Simulation summary

Co1 Cu8 in I4/mmm, no. 139 / PET-OMat-S (machine-learned potential) / B0 147 GPa
Ba4Cd4SiGe3 in I4mm / SevenNet-0 (machine-learned potential) / B0 27 GPa
Ba1 Ga3 Zn1 in I4mm, no. 107 / PBEsol / B0 54 GPa
Cs2 F5 Mo1 O1 in I4mm, no. 107 / PET-OMat-S+D3(BJ) (machine-learned potential) / B0 15 GPa
Au1 Cu1 in Pmmn, no. 59 / r²SCAN / B0 150 GPa; vs measured: Au1 Cu1 (alloy, Fm-3m): bulk modulus = 163 GPa ((C11+2C12)/3 from measured elastic constants)
Ru2Ti2CN in Pm / PET-OMat-S (machine-learned potential) / B0 222 GPa
Co1 Ge4 in Ccce, no. 68 / r²SCAN (remark: doubtful) / B0 105 GPa
Al1 B4 N5 in I-4m2, no. 119 / PET-OMAD-S (machine-learned potential) / B0 316 GPa